orthorhombic Pb2HfTiO6 in Pmm2, No. 25, +1.2% biaxial strain in the (100) plane / PBE / volume 14.2 Å³ per atom
monoclinic ZrMoWTiO8 in Pm, No. 6 / PBEsol / mean distance from the Zr site to its 6 nearest neighbours 2.079 Å
rhombohedral MgScAlO4 in R3m, No. 160, +1.5% biaxial strain in the (0001) plane / MACE-MPA-0 (machine-learned potential) / volume 11.3 Å³ per atom
B2 TiNi in Pm-3m / PET-OMat-S (machine-learned potential) / volume 13.6 Å³ per atom [expt.: TiNi (P21/m): volume = 13.68 Å³/atom (diffraction)]
rock-salt indium nitride, on the lattice of ZrN / MS2 / computed band gap 0.41 eV [expt.: InN (phase not stated): band gap = 0.7 eV (298 K, low doping, approximate)]
Cd5S2Se2Te in I-4m2, at 1 GPa / Stillinger-Weber (force field) / volume 27.1 Å³ per atom
rhombohedral K5Cl4I in R-3m, No. 166, at 4 GPa / PBEsol / change in volume -14.66 %
GeSiN2O in Cm / PBEsol / mean electron mass 0.45 electron masses
monoclinic Y2Sc2AlIn3N8 in P2, No. 3, -1.5% uniaxial strain along [001] / CHGNet 0.3.0 (machine-learned potential) / volume 12.8 Å³ per atom
tetragonal Sr2TiRuO6 in I4/m, No. 87 / PBEsol / volume 11.8 Å³ per atom
CrBr2 in C2/m / LDA (remark: not the ground state; doubtful: it relaxed to a cell whose proportions differ from the given one's by over 8%; without LO-TO splitting) / top optical phonon 256 cm⁻¹
orthorhombic RuCo2Si6 in Immm, No. 71 / r2SCAN (remark: doubtful: it includes the strain energy of another functional's geometry) / energy of formation -0.35 eV per atom